Calculated properties

Zr3ZnIn2 (P4/mmm), Pb incorporated on the In sublattice, 1 in 18 by MS-PBEl (remark: doubtful: it includes the strain energy of another functional's geometry) → substitution energy 0.40 eV
LaCoGa6 (P4/mmm), Ge incorporated on the Ga sublattice (next to 2 Co and 3 Ga), 1 in 24 by r²SCAN+SOC (remark: doubtful: it includes the strain energy of another functional's geometry) → substitution energy 0.24 eV
Ga2SnI6 (R3), sheet, 1 layer by rVV10 → directional harmonic mean hole mass ⟨1/m_h*⟩⁻¹ 1.607 m_e
lithium cobalt phosphate (LiCoPO4) (C2/c), neutral O vacancy (3-fold site), 42-atom cell by HSE06 → calculated largest gap near E_F 3.793 eV, calculated energy gap between occupied and unoccupied states 3.793 eV, total spin moment per cell 18 μ_B, maximum spin magnetic moment on a single atom 2.712 μ_B [expt.: undoped LiCoPO4 (Pnma): optical gap = 4.6 eV (powder, main absorption edge in diffuse reflectance)]
AgCu3Al3 (R3m), (11-20) slab, 6.9 Å film by HSE06 → calculated band gap 0.00 eV
FrPbF3 (R3c), Ga substituting for Pb, 1 in 6 by TASK → calculated largest gap near E_F 3.680 eV, calculated energy gap between occupied and unoccupied states 1.100 eV
orthorhombic platinum silicide (Pnma), (110) slab, 4.5 Å film by GAM (remark: doubtful) → DOS near E_F (about ±0.2 eV) 0.450 states/eV per atom
PuAl2 (Fd-3m), Hf incorporated on the Pu sublattice, 1 in 16 by GAM → substitution energy 0.10 eV